DFT results

Compound & Symmetry & System & Theory & Result & measured \\
\hline
As$_{8}$S$_{10}$O & Cm & spin polarization neglected & r²SCAN+D4 & calculated least direct gap 1.96 eV & - \\
RbGd2F7 & C2/m & - & PBE & largest atomic moment 6.83 μB; magnetisation 1.11 T; lead of parallel spins over the best other order 0.0 meV per magnetic atom & - \\
TcMnO$_{3}$ & R3c & - & r²SCAN+U fit to orders & mean-field Néel temperature by the fit to orders 657 K & - \\
rhombohedral CrCl$_{3}$ & - & - & HSE06 & calculated band gap 3.90 eV & optical gap = 1.76 eV (single crystal, low-temperature absorbance) \\
Zn$_{6}$Ni$_{4}$LaCa & P6/mmm & spin polarization neglected & r2SCAN & calculated band gap 0.00 eV & - \\
Sc4TaN5 & R-3m & - & r2SCAN & volume 11.1 Å³ per atom & - \\
Nb$_{2}$Mn$_{2}$Ba$_{4}$O$_{11}$ & I4/mmm & - & PBEsol & energy of formation -2.65 eV per atom & - \\
LiKSi$_{2}$O$_{5}$ & P2$_{1}$ & gap: HSE06, wavelength: 589, thickness: 500 & r²SCAN with independent particles and HSE06's gap, at long wavelengths & long-wave refractive index by independent particles 1.53; long-wave birefringence by independent particles 0.015 & LiKSi2O5 (phase not stated): refractive index = 1.54 (at 589 nm, greatest principal value) \\
FeCs$_{2}$O$_{4}$ & C2/m & - & r²SCAN+U & volume 21.3 Å³ per atom & - \\
CaHBO$_{3}$ & P2$_{1}$ & - & r2SCAN & volume 10.7 Å³ per atom & CaHBO3 (P21/c): volume = 10.61 Å³/atom (diffraction) \\
cubic FeS$_{2}$ & - & - & HSE06, on r²SCAN's cells & HSE06 gap's slope with pressure -19.3 meV per GPa & - \\
Hf$_{2}$MnSrO$_{6}$ & Pmc2$_{1}$ & kelvin: 600 & PBEsol+DMFT on the frontier bands at 600 K, paramagnetic & paramagnet's gap by DMFT on the frontier bands 5.2 eV; paramagnet's lasting local moment along one axis by DMFT on the frontier bands 5 μB; instantaneous local moment along one axis by DMFT on the frontier bands 5 μB & - \\
Ni$_{2}$MgTeO$_{6}$ & R3 & - & r²SCAN+U & energy of formation -1.66 eV per atom & - \\
Cr$_{2}$Mn$_{2}$CuO$_{8}$ & Imm2 & - & r2SCAN & density 4.87 g/cm³; energy above competing phases 42 meV/atom; cohesive energy 5.02 eV/atom & - \\
Re2OsC & P-3m1 & - & r2SCAN & density 19.50 g/cm³; energy above competing phases 202 meV/atom; cohesive energy 7.59 eV/atom; states at Fermi level 0.49 per eV per atom & - \\
LuSrNaCl$_{6}$ & P$\bar{3}$1c & - & PBE & density 3.13 g/cm³; energy above competing phases 3 meV/atom; cohesive energy 3.99 eV/atom & - \\
ZnY$_{2}$BaO$_{5}$ & Pnma & - & HSE06 & calculated band gap 4.71 eV & - \\
AuCsSe$_{2}$ & P4/mbm & - & HSE06 & net moment 0.00 μB per atom & - \\
RbAlSe$_{2}$O$_{8}$ & P$\bar{1}$ & - & r2SCAN & energy of formation -1.42 eV per atom & - \\
Sc$_{3}$SbTe$_{3}$ & Amm2 & - & r2SCAN & energy of formation -1.32 eV per atom & - \\
LiYSn & Pnma & - & PBE & calculated band gap 0.00 eV & - \\
Cr3O8 & C2/m & - & r²SCAN+rVV10 & calculated band gap 0.60 eV & - \\
Zn$_{3}$CuNiSb$_{3}$ (0001) surface & P3m1 & spin polarization neglected & r2SCAN & surface energy 0.61 J/m² & - \\
Mn$_{5}$NiLa$_{2}$O$_{12}$ & Immm & - & r2SCAN & largest atomic moment 3.37 μB; magnetisation 0.90 T; size of the spin polarisation at Fermi level 100 %; lead of parallel spins over the best other order -25 meV per magnetic atom & - \\
MgS2 & I4/mcm & - & r2SCAN & volume 17.5 Å³ per atom & - \\
CuH & P6$_{3}$mc & - & r2SCAN & calculated least direct gap 1.69 eV & - \\
CrMoCl6 & Fdd2 & - & r²SCAN+U+rVV10 & largest atomic moment 2.78 μB; magnetisation 0.37 T; lead of parallel spins over the best other order 4 meV per magnetic atom & - \\
EuPt2In & P63/mmc & - & PBE & largest atomic moment 6.57 μB; magnetisation 0.00 T; size of the spin polarisation at Fermi level 0.0 %; lead of parallel spins over the best other order -4 meV per magnetic atom & - \\
YNaCs$_{2}$Cl$_{6}$ & Fm$\bar{3}$m & - & PBE0 & calculated least direct gap 7.32 eV; density 3.08 g/cm³ & - \\
HfSiTe & P4/nmm & - & r²SCAN+rVV10 & density 8.35 g/cm³; energy above competing phases -23 meV/atom; cohesive energy 5.48 eV/atom; states at Fermi level 0.21 per eV per atom & density = 8.47 g/cm³ (calculated from lattice parameters) \\
CrBiO$_{3}$ & Pna2$_{1}$ & - & r²SCAN+U & calculated band gap 2.47 eV & CrBiO3 (C2/c): band gap = 2.7 eV (approximate value) \\
Th$_{5}$Pb$_{2}$O$_{12}$ & C2/m & - & PBEsol & density 9.58 g/cm³ & - \\